Calculated properties

At the PBE+D3(BJ) level, rhombohedral Ta2Mo2O11 [#166] (at 2 GPa) shows a lowest zone-center optical phonon frequency (negative if imaginary) of -28.07 cm⁻¹.
According to revPBE+D3(BJ), monoclinic As2S3 [#12] has a lowest zone-center optical phonon frequency (negative if imaginary) of 73.38 cm⁻¹.
According to PBE, orthorhombic Cs3RbCl4 [#65] (Cmmm order with 42% unlike pairs) has a mean atomic volume of 36 Å³/atom.
According to r²SCAN, orthorhombic NiAuSn8 [#21] has a mean atomic volume of 24 Å³/atom.
According to PBE, tetragonal NbP [#109] has a shear modulus (VRH average) of 106.6 GPa, a VRH-averaged elastic modulus E of 268.9 GPa, a single-crystal elastic constant C11 of 322.5 GPa, a single-crystal elastic constant C12 of 148.7 GPa, a single-crystal elastic constant C13 of 124.5 GPa and a single-crystal elastic constant C33 of 266.2 GPa. Experiment gives it a C11 of 350 GPa (tetragonal non-centrosymmetric, single crystal, 77 K, ultrasound pulse-echo) and a C33 of 280 GPa (tetragonal, 1.8 K, ultrasound pulse-echo with density).
According to PBEsol, CSi7 [Amm2] has a mean atomic volume of 17 Å³/atom.
At the BLYP level, trigonal HfZrMoN3 [#156] (remark: doubtful: it includes the strain energy of another functional's geometry) shows an enthalpy of formation of -1.3 eV atom⁻¹.
According to PBE, hexagonal NaNbO2 [#194] has a bulk modulus of 144 GPa.
According to revPBE, monoclinic AuInSn3 [#9] (-0.5% biaxial strain in the (100) plane) (remark: doubtful) has a strain energy E_s of 0.251 meV atom⁻¹.
According to PBE+U, SrMn4O9 [Pmmn] has an enthalpy of formation of -2.0 eV atom⁻¹.
According to WC, Ga4PAsSb2 [I-4] has a mean atomic volume of 25 Å³/atom.
According to PBEsol, rhombohedral PbSnSTe [#160] (+1.2% biaxial strain in the (0001) plane) has a strain energy E_s of 1.777 meV atom⁻¹ and a mean in-plane stress σ_∥ (positive = tensile) of 0.862 GPa.
According to PBE, MgCdZnTe3 [P3m1] (-0.5% biaxial strain in the (0001) plane) has a mean atomic volume of 33 Å³/atom.
At the PBEsol level, tetragonal TiZrC2 [#123] shows an average DOS within approximately ±0.2 eV of the Fermi level of 0.157 states/eV per atom and an average band velocity magnitude at E_F of 4.976 10⁵ m/s.
According to WC, hexagonal GaNbC2 [#186] (+3% biaxial strain in the (11-20) plane, other dimensions held) (remark: doubtful: the gap is so narrow that the bands may be inverted) has a m_h* (harmonic average over directions) of 0.719 m0.
At the HSEsol level, tetragonal Ga3NAs2 [#119] (on the lattice of Al3NAs2) shows a calculated minimum direct band gap of 0.418 eV.
At the RPBE level, rock-salt InN [#225] (remark: without LO-TO splitting) shows a highest-frequency Γ mode without LO–TO splitting of 236 cm⁻¹. Experiment gives InN (F-43m) a highest zone-centre phonon of 457 cm⁻¹ (film, Raman scattering).
At the PET-MAD-S 1.6 (machine-learned potential) level, tetragonal GeSi4C5 [#82] shows an enthalpy of formation of -0.2 eV atom⁻¹.
At the HSE06@PBE level, trigonal HfSnS4 [#164] (-0.8% uniaxial strain along [11-20]) shows a calculated band gap E_g of 1.9 eV.
At the PBEsol level, hcp Ag [P63/mmc] shows a ρ of 10.71 g/cm3, an average nearest-neighbor distance of 2.867 Å, a lattice constant a of 2.867 Å, a lattice constant c of 4.698 Å and a mean Ag-site bond distance (CN = 12) of 2.870 Å. In the lab, it shows a = 2.93, c = 4.79 Å (diffraction). In the lab, Ag (phase not stated) shows a density of 10.5 g/cm³ (293 K, cubic).
At the PBEsol level, tetragonal Rb2ScAgCl6 [#123] shows a m_h* (harmonic average over directions) of 0.803 m0.
At the PBEsol level, tetragonal Ni2Cu2N [#123] (-0.8% uniaxial strain along [110]) shows a magnetic moment of 0.1 Bohr magnetons per atom.
According to PBEsol, monoclinic Sr4RhSbO8 [#12] (+0.75% uniaxial strain along [010]) has a mean atomic volume of 14 Å³/atom.
At the PBEsol level, monoclinic Ti4CN3 [#12] (+1.6% uniaxial strain along [100]) shows a mean atomic volume of 10 Å³/atom.
At the PBEsol level, monoclinic ZrTi3O8 [#3] shows a mean atomic volume of 11 Å³/atom.
At the PBE level, orthorhombic CaMgSi [#62] (+2.4% uniaxial strain along [001], other dimensions held) shows an average nearest-neighbor distance of 2.888 Å, a distance from silicon to the closest atom in its first coordination shell of 2.768 Å and a largest Si–ligand distance in the first coordination shell of 3.224 Å.
According to PBE, tetragonal GaAlP2 [#115] (+1.5% biaxial strain in the (001) plane) has a mean atomic volume of 21 Å³/atom.
According to PBE+D3(BJ), trigonal SnGeSe4 [#164] has an enthalpy of formation of -0.2 eV atom⁻¹.
At the PET-MAD-S 1.6 (machine-learned potential) level, monoclinic InGa3N2As2 [#6] (+0.75% biaxial strain in the (001) plane) shows a strain energy E_s of 1.241 meV atom⁻¹ and a mean in-plane stress σ_∥ (positive = tensile) of 1.436 GPa.
At the SevenNet-0 (machine-learned potential) level, hexagonal Na2ThF6 [#189] (remark: without LO-TO splitting) shows a highest-frequency Γ mode without LO–TO splitting of 443 cm⁻¹.
According to r2SCAN+rVV10, tetragonal Au3Se2 [#113] (remark: doubtful: it includes the strain energy of another functional's geometry) has an enthalpy of formation of 0.2 eV atom⁻¹.
At the optB88-vdW level, orthorhombic Zr3TiS8 [#38] (at 1.5 GPa) shows a mean atomic volume of 20 Å³/atom.